[SevenNet-l3i5+D3(BJ) (machine-learned potential)] Sr2Ca4TeSe5 (space group C2, No. 5), under +3.38% shear between [100] and [010] (remark: without LO-TO splitting): highest Γ-point phonon frequency = 226 cm^-1
[PET-OMat-S+D3(BJ) (machine-learned potential)] Na2GeMoN4 (space group I-4, No. 82) (remark: without LO-TO splitting): highest Γ-point phonon frequency = 941 cm^-1
[HSE06] Fe2Pd (space group Fd-3m) (remark: doubtful; without LO-TO splitting): highest Γ-point phonon frequency = 424 cm^-1
[PBEsol] CdGdPtGe2 (space group I-4m2, No. 119) (remark: without LO-TO splitting): highest Γ-point phonon frequency = 280 cm^-1
[r²SCAN] Ga3AlB3N7 (space group R3m, No. 160), pressurized to 12 GPa (remark: without LO-TO splitting): highest Γ-point phonon frequency = 1257 cm^-1
[PBEsol] Na2PtSe2 (space group Cmc21, No. 36), +1.2% axial strain in the [010] direction (remark: without LO-TO splitting): highest Γ-point phonon frequency = 226 cm^-1
[PET-OMAD-S (machine-learned potential)] Sb2Se3 (space group P21/m, No. 11) (remark: without LO-TO splitting): highest Γ-point phonon frequency = 208 cm^-1; vs experiment: Sb2Se3 (orthorhombic Pbnm, Pnma): highest zone-centre phonon = 213.3 cm⁻¹ (single crystal, Raman spectroscopy)
[PBEsol] YAgO (space group P4/nmm, No. 129), constrained to the LaAgO lattice (remark: without LO-TO splitting): highest Γ-point phonon frequency = 467 cm^-1